DFT results

MACE-MPA-0 (machine-learned potential) run on tetragonal molybdenum iron aluminum carbide (Mo3Fe3Al2C2) (P-4m2, #115), pressurized to 2 GPa finished: cell volume per atom = 12.2 Å^3/atom
rev-vdW-DF2 run on rhombohedral SnGe4SeTe4 (R3m, #160) finished: theoretical direct gap Eg,dir = 0.545 eV
GFN1-xTB (tight binding) run on wurtzite AlP (P63mc), at 2 GPa finished: cell volume per atom = 20.9 Å^3/atom
PET-OMat-S (machine-learned potential) run on cubic ordered CdTe0.25Se0.75 (P-43m, #215) finished: formation energy per atom = -0.57 eV per atom
DFT-PBE run on monoclinic sodium gold oxide (NaAuO2) (C2/m, #12) finished: conduction-band effective mass = 0.69 m_0
PBE+D3 run on Bi4Sb2Te9, 2D sheet, -0.5% in-plane biaxial strain (remark: doubtful) finished: electron affinity (EA) = 4.23 eV
GW (G₀W₀@PBE) run on orthorhombic InGa2P2As (Imm2, #44) finished: theoretical energy gap = 1.49 eV
DFT-PBE run on LaN (Fm-3m), on the lattice of PrN finished: DOS at EF = 0.272 states/eV per atom, mean magnitude of the group velocity on the Fermi surface = 3.700 10⁵ m/s, GH = 75.71 GPa, Young's modulus E in the Hill approximation = 200.9 GPa, elastic constant C11 = 335.5 GPa, elastic constant C12 = 122.3 GPa
DFT-HSE06 run on orthorhombic barium strontium titanium oxide (BaSrTi2O6) (Amm2, #38), +1.2% isotropic strain within the (001) plane finished: theoretical energy gap = 3.52 eV [observed: Ba0.5Sr0.5TiO3 (alloy, Pm-3m): optical gap 3.05 eV (film, spin-coated at 5500 rpm on Si(100), annealed 850 C, reflectance Tauc plot)]
PBE+U run on tetragonal strontium neodymium manganese oxide (Sr2Nd2Mn3O10) (I4/mmm, #139) finished: cell volume per atom = 12.5 Å^3/atom
DFT-PBEsol run on trigonal yttrium gallium aluminum nitride (YGa2AlN4) (P3m1, #156) finished: theoretical energy gap = 1.88 eV
AM05 run on ZrSiS4 (R-3m) (remark: doubtful: it includes the strain energy of another functional's geometry) finished: formation energy per atom = -0.52 eV per atom
MACE-MPA-0 (machine-learned potential) run on tetragonal lutetium bismuth aluminum oxide (LuBiAl2O6) (P4/mmm, #123) (remark: without LO-TO splitting) finished: top zone-centre optical mode = 818 cm-1
DFT-r2SCAN run on trigonal InGa5As5Sb (P3m1, #156), +1.2% isotropic strain within the (0001) plane finished: relative change in the (0001) interplanar spacing = -0.455 %
CHGNet 0.3.0 (machine-learned potential) run on SiGe (Cc) finished: cell volume per atom = 22.1 Å^3/atom
PBE+U run on CsCrF4 (P-62m) finished: largest local spin magnetic moment μ_spin = 2.890 μB
DFT-HSE06 run on cubic sodium oxide (Na2O) (Pn-3m, #224) finished: theoretical energy gap = 1.78 eV
RPBE run on cubic ordered Sn0.75Si0.25C (P-43m, #215), +0.5% isotropic strain within the (001) plane finished: theoretical direct gap Eg,dir = 1.682 eV
DFT-r2SCAN run on monoclinic SiC (C2, #5) finished: theoretical energy gap = 0.00 eV [observed: SiC (6H, P63mc): band gap 3.0 eV (UV-Vis-NIR transmission)]
DFT-r2SCAN run on orthorhombic zirconium titanium niobium silicide (ZrTi2NbSi8) (Pmm2, #25) finished: cell volume per atom = 15.0 Å^3/atom
DFT-PBEsol run on Li5AgO2S (P4/mmm) (remark: without LO-TO splitting) finished: top zone-centre optical mode = 607 cm-1
PET-MAD-S 1.6 (machine-learned potential) run on GaSc5N6 (P-6m2) finished: cell volume per atom = 13.0 Å^3/atom
AM05 run on cubic Fe3Al intermetallic (Fm-3m, #225) finished: magnetization M = 1.46 μ_B/atom [observed: saturation moment per atom 1.3 μB]
HSE06@PBE run on As4P3Cl3 (Pc), +1.5% biaxial strain in the (001) plane finished: theoretical energy gap = 1.22 eV